Computed values

Tl$_3$Cu$_2$F$_7$ (space group No. 139) by r²SCAN+U → mean atomic volume 15.7 Å^3/atom
C$_{16}$H$_{12}$ (space group No. 14) by r²SCAN+rVV10 → mean atomic volume 9.3 Å^3/atom; vs experimental value: volume 10.05 Å³/atom (293 K, diffraction)
Sc$_2$Mg$_2$Ag$_2$AuZn (space group No. 115) by DFT (r2SCAN) → mean atomic volume 18.4 Å^3/atom
Y$_2$Ti$_4$Al$_3$C$_3$ (space group No. 15) by DFT (r2SCAN) → mean atomic volume 15.6 Å^3/atom
HfTi2Mo (space group Immm) by DFT (r2SCAN) → mean atomic volume 17.9 Å^3/atom
TmYO$_2$(CN$_2$) (space group No. 156) by DFT (r2SCAN) → mean atomic volume 13.5 Å^3/atom
Pb$_2$IrO$_6$ (space group No. 58) by DFT (r2SCAN) → mean atomic volume 14.2 Å^3/atom
Hf$_4$Nb$_2$Sn$_3$C$_3$ (space group No. 15) by DFT (r2SCAN) → mean atomic volume 16.7 Å^3/atom
Fe2NiRh5 (space group I4/mmm) by DFT (r2SCAN) → mean atomic volume 13.2 Å^3/atom
Cu14ZnSi (space group Amm2) by DFT (r2SCAN) → mean atomic volume 11.6 Å^3/atom
Y2Zr3Rh2 (space group C2/m) by DFT (r2SCAN) → mean atomic volume 22.9 Å^3/atom
Mn$_{13}$Si$_2$ (space group No. 2) by DFT (r2SCAN) → mean atomic volume 13.1 Å^3/atom
Sc$_2$FeGe$_2$ (space group No. 55) by DFT (r2SCAN) → mean atomic volume 17.4 Å^3/atom
Cu$_2$In$_2$O$_5$ (space group No. 13) by r²SCAN+U → mean atomic volume 11.9 Å^3/atom; vs experimental value: Cu2In2O5 (Pna21): volume 11.85 Å³/atom (diffraction)
CaPt2Al (space group Pmmn) by DFT (r2SCAN) → mean atomic volume 20.2 Å^3/atom
YbNi$_2$Ge (space group No. 194) by DFT (r2SCAN) → mean atomic volume 16.4 Å^3/atom
Rb$_5$PuO$_4$ (space group No. 2) by r²SCAN+rVV10 → mean atomic volume 28.7 Å^3/atom
Mn$_5$Fe$_4$O$_{12}$ (space group No. 2) by r²SCAN+U → mean atomic volume 11.2 Å^3/atom
Au3In2Ga2 (space group C2/m) by DFT (r2SCAN) → mean atomic volume 20.8 Å^3/atom
Ca$_3$Cu$_6$Zn$_2$ (space group No. 229) by DFT (r2SCAN) → mean atomic volume 17.4 Å^3/atom
Mg$_2$In$_2$Bi (space group No. 2) by r²SCAN+rVV10 → mean atomic volume 24.9 Å^3/atom
BaTeO$_4$ (space group No. 88) by DFT (r2SCAN) → mean atomic volume 17.0 Å^3/atom; vs experimental value: BaTeO4 (P21/c): volume 16.71 Å³/atom (295 K, diffraction)
NiGeSe (space group Pca21) by DFT (r2SCAN) → mean atomic volume 16.2 Å^3/atom
full-Heusler Ni$_2$HfSn by DFT (r2SCAN) → mean atomic volume 15.1 Å^3/atom; vs experimental value: volume 15.19 Å³/atom (diffraction)
Ag$_2$AuBi (space group No. 63) by DFT (r2SCAN) → mean atomic volume 21.0 Å^3/atom
C$_{18}$H$_8$Cl$_4$O$_2$ (space group No. 15) by r²SCAN+rVV10 → mean atomic volume 12.0 Å^3/atom
SrZnSi$_2$ (space group No. 63) by DFT (r2SCAN) → mean atomic volume 20.6 Å^3/atom
Ba2AgAl7 (space group P-4m2) by DFT (r2SCAN) → mean atomic volume 23.6 Å^3/atom
Na$_2$BaCaCl$_6$ (space group No. 146) by r²SCAN+rVV10 → mean atomic volume 27.7 Å^3/atom
Sr$_{11}$Ga$_4$Sn$_3$ (space group No. 225) by DFT (r2SCAN) → mean atomic volume 35.4 Å^3/atom
SrCaZnGe (space group No. 216) by DFT (r2SCAN) → mean atomic volume 26.1 Å^3/atom
SrTmSi$_4$N$_7$ (space group No. 186) by DFT (r2SCAN) → mean atomic volume 11.6 Å^3/atom